Computed values

According to PBE, TiNbCo4Al2 (P-4m2) (+1% biaxial strain in the (001) plane, other dimensions held) has a ⟨dNN⟩ of 2.546 Å, a minimum first-shell distance around Co of 2.546 Å and a longest center-to-vertex distance in the Co coordination polyhedron of 2.743 Å. According to LDA, BiSbTe₄ (Pmn2₁) has a mean density of states in a window of roughly ±0.4 eV centred on EF of 0.693 states/eV per atom. According to PBE, Al₃Ni₉C (P4/mmm) (-1.2% biaxial strain in the (001) plane) has an a of 3.664 Å, a c of 10.69 Å, a calculated density of 7.188 g/cc, a ⟨dNN⟩ of 2.235 Å, a minimum first-shell distance around Ni of 1.832 Å and a longest center-to-vertex distance in the Ni coordination polyhedron of 2.591 Å. At the PBEsol level, Mg2Cd4SeTe5 (Pmm2) (remark: doubtful) shows an εs of 10.3. At the PBE level, TaZrCN (R3m) shows an a of 3.209 Å, a c of 15.82 Å, a calculated density of 10.53 g/cc, a ⟨dNN⟩ of 2.241 Å, a minimum first-shell distance around Zr of 2.290 Å and a longest center-to-vertex distance in the Zr coordination polyhedron of 2.340 Å. At the MACE-MPA-0 (machine-learned potential) level, CuCo₃ (C2/m) shows a heat of formation of 0.10 eV atom⁻¹. According to PBE, Ga₂CO (R-3m) has a heat of formation of -0.11 eV atom⁻¹. At the PBEsol level, Cd4SnSiO8 (I-4) (-0.75% uniaxial strain along [001]) shows an a of 7.657 Å, a c of 6.905 Å, a calculated density of 5.943 g/cc, a ⟨dNN⟩ of 1.917 Å, a minimum first-shell distance around Si of 1.657 Å and a longest center-to-vertex distance in the Si coordination polyhedron of 1.657 Å. According to revPBE, chromium ditelluride (Pa-3) (no spin) (remark: doubtful) has a mean density of states in a window of roughly ±0.4 eV centred on EF of 1.738 states/eV per atom. At the PET-OMat-S (machine-learned potential) level, PbCsBr₂I (P4/mmm) (+0.8% biaxial strain in the (100) plane) (remark: without LO-TO splitting) shows a top zone-centre optical mode of 69 cm-1. At the PBE+D3(BJ) level, AlB5N6 (P-62m) (+1.5% biaxial strain in the (0001) plane) shows an a of 4.596 Å, a c of 6.365 Å, a calculated density of 2.354 g/cc, a ⟨dNN⟩ of 1.508 Å, a minimum first-shell distance around B of 1.432 Å and a longest center-to-vertex distance in the B coordination polyhedron of 1.543 Å. At the PBE+D3(BJ) level, 2H-tin(IV) sulfide (P-3m1) (+2.4% biaxial strain in the (0001) plane) (remark: without LO-TO splitting) shows a top zone-centre optical mode of 316 cm-1. Experimentally, unstrained SnS2 (P-3m1) has a highest zone-centre phonon of 339 cm⁻¹ (single crystal, room-temperature far-infrared reflectivity). According to PBEsol, Pb4Zn4S3Te5 (P3m1) (on the lattice of Hg4Zn4S3Te5) has a mean density of states in a window of roughly ±0.4 eV centred on EF of 0.169 states/eV per atom. At the MACE-MPA-0 (machine-learned potential) level, V₄CN₃ (Pmmm) (remark: without LO-TO splitting) shows a top zone-centre optical mode of 593 cm-1. According to r²SCAN+D3(BJ), HfSSe (P-3m1) (P-3m1 order with 12% unlike pairs) has a heat of formation of -1.72 eV atom⁻¹. According to WC, gallium orthophosphate (I-4) has a cell volume per atom of 15.3 A^3/atom. In the lab, GaPO4 (P3121) shows a volume of 12.74 Å³/atom (293 K, diffraction).